Computed values

iridium platinum silicide IrPtSi2 in Pmm2 by rSCAN → enthalpy of formation -0.55 eV/atom
ordered Sn0.125Si0.375Ge0.5 in Pmm2, -1.5% biaxial strain parallel to (001) by r2SCAN → theoretical Eg 0.43 eV
copper (Cu) by PBE → electronic DOS in a window of about ±0.2 eV centered on the Fermi energy 0.304 states/eV per atom, Fermi-surface average of vF 10.91 10⁵ m/s, isotropic shear modulus μ (Hill approximation) 50.26 GPa, Young's modulus (Voigt–Reuss–Hill average) 134.5 GPa, elastic stiffness c11 173.0 GPa, elastic stiffness c12 120.8 GPa; vs observed: shear modulus = 48 GPa (fcc), Young's modulus = 120 GPa (293 K, soft), C11 = 166.1 GPa (fcc, single crystal, 298 K), C12 = 122 GPa
Cd2Zn2S3Se in P3m1, -1.5% biaxial strain in the (0001) plane by PBEsol → average volume per atom 22.3 Å³/atom
Mg3CdZn2O6 in Cm by mBJ → average electron effective mass 0.42 m₀
hexagonal close-packed technetium by PBEsol → basal-plane ρλ 5.502 10⁻¹⁶ Ω m², bulk resistivity × MFP, c direction 3.796 10⁻¹⁶ Ω m²
cubic PrO2, at a pressure of 4 GPa by HSEsol → maximum spin magnetic moment on a single atom 1.280 μB; vs observed: PrO2 (Fm-3m) at ambient pressure: ordered moment = 0.6 μB (for Pr, low temperature, approximate value)
tungsten molybdenum nitride WMo2N3 in C2/m, [100], [010] shear strain component = +1.8% by PET-MAD-S 1.6 (machine-learned potential) → strain-induced change in total energy 2.159 meV per atom, shear stress component 3.906 GPa
Pb3SSe2 in C2/m, +1.2% biaxial strain parallel to (001) by r2SCAN → strain-induced change in total energy 1.866 meV per atom, average in-plane normal stress (+ tensile, − compressive) 0.881 GPa
chromium cadmium germanide Cr6CdGe in Pm-3, -1.6% biaxial strain parallel to (001) by PBEsol → average volume per atom 12.1 Å³/atom
HfZrNb3CN4 in Imm2, -2% biaxial strain parallel to (001) by PBE → electronic DOS in a window of about ±0.2 eV centered on the Fermi energy 0.388 states/eV per atom, strain-induced change in total energy 13.90 meV per atom, average in-plane normal stress (+ tensile, − compressive) -9.630 GPa
Sr2CuO2I2, free-standing 2D crystal by PBE+D3(BJ) → workfunction 5.96 eV
Co-Ag compound CoAg in Fdd2 by EAM (force field) → isotropic shear modulus μ (Hill approximation) 42.62 GPa, Young's modulus (Voigt–Reuss–Hill average) 116.2 GPa, highest Γ-point phonon frequency of the simulation cell 240.2 cm-1, relative energy E_rel (reference: P-6m2 ordering) -16.75 meV per atom, Poisson's ratio from the Hill-averaged bulk and shear moduli 0.363, isotropic aggregate VP 4.526 km s⁻¹
Ag2CdGeSe4 in P1 by PBEsol → theoretical density 5.782 g/cc, average distance from each atom to its closest neighbor 2.469 Å, lattice parameter a 7.206 Å, cell length b 7.220 Å, c 8.373 Å
ordered ZnS0.8Se0.2 in R3m by Stillinger-Weber (force field) → bulk modulus K 83 GPa
lanthanum yttrium niobium oxide LaYNb2O8 in C2 by SevenNet-l3i5 (machine-learned potential) → average volume per atom 13.6 Å³/atom